We ran GGA-PBEsol on NaScPd6O8 in Pm-3 (remark: without LO-TO splitting) and found that its maximum zone-center phonon frequency (no LO-TO splitting) is 614 1/cm.

When a 2D sheet of ordered GaTe0.5Se0.5 is calculated with GGA-PBEsol (remark: without LO-TO splitting), the maximum zone-center phonon frequency (no LO-TO splitting) is 297 1/cm.

When ordered Sn0.5Ge0.5 in P63mc, No. 186 is calculated with GFN1-xTB (tight binding) (remark: without LO-TO splitting), the maximum zone-center phonon frequency (no LO-TO splitting) is 237 1/cm.

We ran GFN1-xTB (tight binding) on ordered Sn0.125Ge0.875 in Pmm2, No. 25 (remark: without LO-TO splitting) and found that its maximum zone-center phonon frequency (no LO-TO splitting) is 238 1/cm. Experimentally, Sn0.125Ge0.875 (alloy, diamond cubic, biaxially strained, Fd-3m) has a highest zone-centre phonon of 295 cm⁻¹ (film, 125 K, Raman spectroscopy).

When Ga2S2Se in Imm2 (+2.4% biaxial strain in the (100) plane) is calculated with GGA-PBEsol (remark: without LO-TO splitting), the maximum zone-center phonon frequency (no LO-TO splitting) is 326 1/cm.

When fluorite-type cobalt disilicide in Fm-3m, No. 225 (-4.5% (001) biaxial strain) is calculated with AM05 (remark: without LO-TO splitting), the maximum zone-center phonon frequency (no LO-TO splitting) is 414 1/cm.

We ran PET-MAD-S 1.6 (machine-learned potential) on ordered ZnSe0.5Te0.5 in P3m1, No. 156 ((11-20) in-plane biaxial strain of -1.5%, no out-of-plane cell relaxation) (remark: without LO-TO splitting) and found that its maximum zone-center phonon frequency (no LO-TO splitting) is 219 1/cm.

We ran r²SCAN on dhcp Al in P63/mmc (remark: without LO-TO splitting) and found that its maximum zone-center phonon frequency (no LO-TO splitting) is 337 1/cm.

We ran LDA on GaSbSe2Te in R3m, No. 160 (remark: without LO-TO splitting) and found that its maximum zone-center phonon frequency (no LO-TO splitting) is 199 1/cm.

We ran MACE-MPA-0 (machine-learned potential) on LuCo2GeSi in I4mm, No. 107 (remark: without LO-TO splitting) and found that its maximum zone-center phonon frequency (no LO-TO splitting) is 357 1/cm.

We ran AM05 on Cd2SeTe in R3m (remark: without LO-TO splitting) and found that its maximum zone-center phonon frequency (no LO-TO splitting) is 180 1/cm.

When ordered Si0.5Ge0.25Sn0.25 in P3m1, No. 156 (1 GPa) is calculated with LDA+SOC (remark: without LO-TO splitting), the maximum zone-center phonon frequency (no LO-TO splitting) is 456 1/cm.

We ran PET-OMat-S (machine-learned potential) on Sc2Fe3Ga in P63/mmc, No. 194 (remark: without LO-TO splitting) and found that its maximum zone-center phonon frequency (no LO-TO splitting) is 288 1/cm.

We ran MACE-MPA-0 (machine-learned potential) on ZrW5N6 in C2/m, No. 12 (remark: without LO-TO splitting) and found that its maximum zone-center phonon frequency (no LO-TO splitting) is 654 1/cm.

When MgScAlO4 in R3m, No. 160 (2 GPa) is calculated with GGA-PBEsol (remark: without LO-TO splitting), the maximum zone-center phonon frequency (no LO-TO splitting) is 730 1/cm. Experimentally, MgScAlO4 (alloy, R-3m) at ambient pressure has a highest zone-centre phonon of 840 cm⁻¹ (polarised Raman scattering).

We ran r²SCAN on ordered Zr0.5Ti0.5O2 in I-4m2, No. 119 ((001) in-plane biaxial strain of +2%, no out-of-plane cell relaxation) (remark: without LO-TO splitting) and found that its maximum zone-center phonon frequency (no LO-TO splitting) is 607 1/cm. Experiment gives unstrained Zr0.5Ti0.5O2 (alloy, Pbcn) a highest zone-centre phonon of 799 cm⁻¹ (Raman spectroscopy).